DFT results

compound	space group	case	method	remark	result	measured
Mg11SbZn6S18	P1	-	DFT (LDA)	-	max. atomic spin moment ms 0.261 μB	-
KRuTeO6	P312	-	r2SCAN+D3(BJ)	not the ground state	max. atomic spin moment ms 1.738 μB	-
(001)-oriented scheelite GdNbO4 surface	-	5.5 Å film	N12	-	max. atomic spin moment ms 6.736 μB	-
Sr2LaFeO6	Fm-3m	-	PBEsol+SOC	not the ground state	max. atomic spin moment ms 2.412 μB; max. abs. orbital moment on a single atom 0.007 μB	-
(110)-oriented Ti2V2GaS8 surface	Imm2	14.5 Å film	DFT-HSE06	-	max. atomic spin moment ms 2.134 μB	-
cubic Mo4GaS8	-	-	HSE12s	-	max. atomic spin moment ms 0.249 μB	-
NaFeO2	Pc	-	r2SCAN-L	-	max. atomic spin moment ms 3.603 μB	NaFeO2 (β, Pna21): ordered moment = 4.2 μB (for Fe, 290 K)
Cu2MnGeS4	I-42m	-	AM05	-	max. atomic spin moment ms 4.280 μB	Cu2MnGeS4 (Pmn21): ordered moment = 4.3 μB (for Mn, neutron diffraction)
TaO2F	Ima2	Mo-on-Ta substitution, 1 in 8	DFT-r2SCAN	-	max. atomic spin moment ms 0.733 μB	-
K2NaFeO3	Cmme	-	DFT-PBEsol	-	max. atomic spin moment ms 3.352 μB	-
Na2PbMnCl6	R3	-	MGGAC	-	max. atomic spin moment ms 4.602 μB	-
Rb4RhO5	I4	-	DFT-PBEsol	-	max. atomic spin moment ms 1.168 μB	-
double perovskite Ca2FeOsO6	-	-	TM	doubtful	max. atomic spin moment ms 1.030 μB	-
FeSeO4	Pmn2_1	-	DFT-r2SCAN	not the ground state	max. atomic spin moment ms 3.549 μB	-
FrCuCl3	C2/c	-	r2SCAN+rVV10	-	max. atomic spin moment ms 0.583 μB	-
Na2AuCoO4	Amm2	(010) surface, 5.4 Å film	DFT-PBEsol	not the ground state	max. atomic spin moment ms 1.531 μB	-
Mg2PbMnO6	R3	-	LDA+U	-	max. atomic spin moment ms 3.013 μB	-
Mg3NiO4	Cmmm	-	DFT-PBEsol	-	max. atomic spin moment ms 1.556 μB	-
CsInVCl6	P312	-	DFT-PBEsol	not the ground state	max. atomic spin moment ms 2.387 μB	-
ScCo	Pm-3m	-	DFT (LDA)	-	max. atomic spin moment ms 0.000 μB	-
CuMoO4	Cmcm	-	r2SCAN+rVV10	-	max. atomic spin moment ms 0.710 μB	-
CsReCl6	-	film with its surfaces parallel to the (11-20) planes, about 14 Å thick (on the ordered crystal's own axes), with F for the outermost Cl	DFT-HSE06	-	max. atomic spin moment ms 1.378 μB	-
KCoCl3	P63/mmc	(10-10) surface, 5.9 Å film	DFT-r2SCAN	-	max. atomic spin moment ms 2.630 μB	-
CrHfCN	P4/mmm	-	HISS	-	max. atomic spin moment ms 2.676 μB	-